First-principles data

- D022 NbPd3: DFT-PBE average volume per atom 15.7 Å³/atom [experiment: volume = 14.90 Å³/atom (diffraction)]
- SbZn3 (Pm-3m), on the lattice of TiZn3: DFT-PBEsol average nearest-neighbor distance 2.727 angstrom, mean bond length between the Sb site and its 12 nearest neighbours 2.727 angstrom
- Sr2ZrRuO6 (C2/m): DFT-PBEsol (remark: doubtful: it includes the strain energy of another functional's geometry) formation energy from the elements -2.63 eV atom⁻¹
- NaAlSi (P4/nmm), +2.25% biaxial strain in the (001) plane: PET-OMat-S (machine-learned potential) strain energy 5.812 meV/atom, half-trace of the in-plane stress tensor (compression negative) 1.910 GPa